[SCAN] GST-124 (GeSb2Te4), 2D sheet: computed minimum direct band gap = 0.809 eV
[rev-vdW-DF2] manganese thiophosphate (MnPS3) in No. 12, +0.5% biaxial strain in the (001) plane: magnetic moment = 0.00 Bohr magnetons per atom
[GGA-PBE] Sn5Ge3 in No. 215, -1.2% biaxial strain in the (001) plane: near-Fermi-level density of states (DOS, window half-width ≈ 0.2 eV) = 0.070 states/eV per atom, strain energy E_s = 1.971 meV/atom, mean in-plane stress σ_∥ (positive = tensile) = -0.857 GPa
[GGA-PBEsol] Sc3InAlN5 in No. 8, +2.4% biaxial strain in the (100) plane: orientationally averaged effective hole mass (harmonic average) = 0.590 m_e
[GGA-PBE] Co10NiAg in No. 156: crystallographic density D_x = 9.092 g/cm^3, nearest-neighbor distance averaged over all atoms = 2.457 angstrom, lattice constant a = 2.541 angstrom, unit-cell edge length c = 24.69 angstrom, mean bond length between the Ag site and its 12 nearest neighbours = 2.680 angstrom
[r²SCAN] Mg2STe in No. 156: V/N = 27.8 Å³/atom
[PBE+U] BaV3O7 in No. 59: magnetic moment = 0.27 Bohr magnetons per atom
[PBE+U] BaCoO2 in No. 152: V/N = 17.1 Å³/atom [measured: volume = 16.62 Å³/atom (diffraction)]
[GGA-PBEsol] Na2Mg2GeSe in No. 25: near-Fermi-level density of states (DOS, window half-width ≈ 0.2 eV) = 0.247 states/eV per atom
[Stillinger-Weber (force field)] Cd2ZnTe3 in No. 8, +1% uniaxial strain along [001]: V/N = 32.1 Å³/atom
[GGA-PBEsol] Ti3TaSi8 in No. 21: crystallographic density D_x = 5.443 g/cm^3, nearest-neighbor distance averaged over all atoms = 2.528 angstrom, lattice constant a = 8.214 angstrom, b-axis length = 8.539 angstrom, unit-cell edge length c = 4.778 angstrom, mean bond length between the Ta site and its 10 nearest neighbours = 2.686 angstrom
[GGA-PBEsol] Sn3C in P3m1: V/N = 22.9 Å³/atom
[rSCAN] titanium(III) nitride (TiN), +2% biaxial strain in the (001) plane (remark: without LO-TO splitting): highest optical phonon frequency at Γ = 525 1/cm
[PET-OMat-S (machine-learned potential)] V3In2N in No. 213: v_L (polycrystal) = 5.596 km s⁻¹, polycrystalline transverse sound velocity = 2.910 km s⁻¹, Θ_D (elastic) = 400.8 K
[GGA-PBEsol] RbTlO in P4/nmm (remark: doubtful): static dielectric constant κ = 7.0
[GGA-PBE] Y6TaNbO14 in No. 12, -1.5% biaxial strain in the (010) plane: computed band-gap energy = 3.07 eV